At the optB88-vdW level, HgZn3SeTe3 in Pmm2 (+3.38% shear strain between [100] and [010]) shows a theoretical band gap E_g of 0.20 eV.
At the HISS level, Gd₂BaO₃ in C2/m shows a theoretical band gap E_g of 0.00 eV.
At the PBE0 level, Ca2BN2Cl in R-3m shows a theoretical band gap E_g of 4.93 eV. As measured, Ca2BN2Cl (Pnma) has a band gap of 3.99 eV (powder, diffuse reflectance).
At the evGW0@r2SCAN level, two-layer pseudowollastonite (CaSiO₃) in C2/c ((001) biaxial strain, ε = -1%) shows a theoretical band gap E_g of 7.62 eV.
According to r2SCAN+rVV10, Al₃NiCoRu in P4mm ((001) biaxial strain, ε = -2%) has a theoretical band gap E_g of 0.00 eV.
According to MS-B86bl, InCu₂ in Cmcm (biaxially strained by +1.5% in the (001) plane, cell otherwise fixed) has a theoretical band gap E_g of 0.00 eV.
According to CAM-B3LYP, Hg₂SnTeSSe in P2₁ has a theoretical band gap E_g of 3.92 eV.
According to TPSS, Ni₂SiO₄ in Fd3̄m ((111) biaxial strain, ε = -1.5%) has a theoretical band gap E_g of 1.29 eV.